PBE gives Fe2CoNi (Imm2) an average volume per atom of 11.3 Å³ per atom.

GFN1-xTB (tight binding) gives ordered Sn0.1Si0.4Ge0.5 (Cm) an average volume per atom of 23.9 Å³ per atom.

revPBE+D3(BJ) predicts that Ba2PCl (R-3m) (ε_[11-20] = -0.8%, uniaxial) has an average volume per atom of 34.8 Å³ per atom. Experimentally, unstrained Ba2PCl (R-3m) has a volume of 35.15 Å³/atom (diffraction).

PBEsol gives RbMnH3 (Pm-3m) an average volume per atom of 12.6 Å³ per atom.

vdW-DF-cx predicts that BSnN2Cl (I-4m2) has an average volume per atom of 13.8 Å³ per atom.

PBEsol gives SnSb2O6 (R3) (ordered, space group R3, 50% unlike pairs) an average volume per atom of 15.0 Å³ per atom.

LDA gives Sr2HfZrO6 (P4/mcc) an average volume per atom of 13.2 Å³ per atom.

Stillinger-Weber (force field) gives wurtzite ZnS (P63mc) (-0.5% uniaxial strain along [0001]) an average volume per atom of 19.7 Å³ per atom. In the lab, unstrained ZnS (P63mc) shows a volume of 19.81 Å³/atom (diffraction).

SevenNet-l3i5 (machine-learned potential) predicts that Ni2OSe (R-3m) has an average volume per atom of 12.5 Å³ per atom.

rev-vdW-DF2 predicts that WGeSiO6 (P2) has an average volume per atom of 16.9 Å³ per atom.

PET-OMat-S (machine-learned potential) predicts that K2NiO2 (I4/mmm) (-1% (001) biaxial strain) has an average volume per atom of 20.3 Å³ per atom. When unstrained K2NiO2 (I4/mmm) is measured, the volume is 20.06 Å³/atom (diffraction).

MACE-MPA-0 (machine-learned potential) gives W3Ag (R-3m) an average volume per atom of 16.0 Å³ per atom.